Calculated properties

Co3PdN (Pm-3m) | BLYP | density of states within about 0.4 eV of the Fermi level 1.133 states/eV per atom | spin polarisation near the Fermi level -61.58 % | largest spin moment on one atom 1.547 μB [measured: Co3PdN (Pm-3m): ordered moment 1.2 μB (film, for Co, magnetometry)]
trigonal Cu₇Pt₅ (P3m1, No. 156), gallium-for-platinum substitution (GaPt) (site 2 of 5), 20% Ga | HSE06 hybrid DFT | density of states within about 0.4 eV of the Fermi level 0.318 states/eV per atom
tetragonal Al₂Co₃Mo (P4/mmm, No. 123) | BEEF-vdW | density of states within about 0.4 eV of the Fermi level 0.571 states/eV per atom
orthorhombic Ta₃B₄ (Immm, No. 71), hafnium-for-tantalum substitution (HfTa) (7-fold site), 1 in 15 | r2SCAN meta-GGA | density of states within about 0.4 eV of the Fermi level 0.247 states/eV per atom
paolovite (SnPd₂) | r2SCAN meta-GGA | density of states within about 0.4 eV of the Fermi level 0.335 states/eV per atom
trigonal Ti₂SiMoC₄ (P3m1, No. 156), germanium-for-carbon substitution (GeC) (next to 1 Si and 3 Ti), 1 in 16 | DFT (PBEsol) | density of states within about 0.4 eV of the Fermi level 0.415 states/eV per atom
La2ScZn (P4mm), neutral H interstitial, 32-atom cell | HSE06 hybrid DFT | density of states within about 0.4 eV of the Fermi level 0.906 states/eV per atom
orthorhombic VMo₂WSe₈ (Pmm2, No. 25), neutral tungsten-on-selenium antisite (W_Se) (next to 2 Mo and 1 V), 24-atom cell | HSEsol+SOC | density of states within about 0.4 eV of the Fermi level 0.025 states/eV per atom